{"formula": "triclinic Ir2Cu2Ag2Ni", "sg": "No. 1", "case": "Cm order with 82% unlike pairs", "xc": "r2SCAN meta-GGA", "volume per atom [Å³/atom]": 13.8}
{"formula": "orthorhombic AuAsS", "sg": "No. 29", "case": "-1.5% biaxial strain in the (001) plane", "xc": "r²SCAN+D3(BJ)", "volume per atom [Å³/atom]": 21.3}
{"formula": "tetragonal PdV5", "sg": "No. 123", "xc": "DFT (PBEsol)", "volume per atom [Å³/atom]": 13.3}
{"formula": "tetragonal BeLiNaGeSe4", "sg": "No. 82", "xc": "DFT-LDA", "volume per atom [Å³/atom]": 21.8}
{"formula": "rhombohedral WSc6O12", "sg": "No. 148", "case": "+1.2% biaxial strain in the (0001) plane", "experimental value": "unstrained WSc6O12 (R-3): volume 11.66 Å³/atom (diffraction)", "xc": "DFT (PBEsol)", "volume per atom [Å³/atom]": 11.4}
{"formula": "palmierite-type strontium orthovanadate", "experimental value": "volume 14.10 Å³/atom (diffraction)", "xc": "DFT (PBEsol)", "volume per atom [Å³/atom]": 13.9}
{"formula": "tetragonal Hf3Sr4O10", "sg": "No. 139", "case": "at 5 GPa", "xc": "DFT (PBEsol)", "volume per atom [Å³/atom]": 13.8}
{"formula": "ScAuIn5", "sg": "P4/mmm", "xc": "PET-OMAD-S (machine-learned potential)", "volume per atom [Å³/atom]": 22.8}